DFT results

Crystal  Symmetry  Case  Method  Volume per atom [Å^3/atom]  measured
L12 Ni₃Si  -  -  revTPSS  10  -
NbW₂MoS₈  No. 25  biaxially strained by -2% in the (010) plane  PBE+D3(BJ)  17  -
Al₂Se₃  No. 146  -  DFT (PBEsol)  24  Al2Se3 (Cc): volume = 24.63 Å³/atom (diffraction)
NaNbS₃  No. 161  -  DFT (PBE)  22  -
ZrTe  F-43m  -  MACE-MPA-0 (machine-learned potential)  35  ZrTe (P-6m2): volume = 23.68 Å³/atom (diffraction)
HgCd2STe2  P3m1  -  Stillinger-Weber (force field)  31  -
Ga₂Al₃P₃As₂  No. 8  biaxially strained by -3% in the (100) plane  GFN1-xTB (tight binding)  21  -
ScInN2  P3m1  -  r2SCAN meta-GGA  12  -
Al₂BP₃  No. 119  -  DFT (PBEsol)  17  -
Cd₂HgS₂Se  No. 156  -  DFT (PBE)  28  -
Sn2GeSiO8  I-4  -  DFT (PBEsol)  10  -
D019 La₃Al  -  -  DFT (PBE)  31  -
Hf₃Zr₅Si₈  No. 6  -  DFT (PBE)  18  -
In₂AsSb  No. 115  -  r2SCAN meta-GGA  32  -
W2TeO9  Imma  Imma order with 44% unlike pairs  DFT (PBE)  15  -
HgZnS₂  No. 3  [001] axis strained uniaxially by +1.2%  DFT (PBEsol)  20  -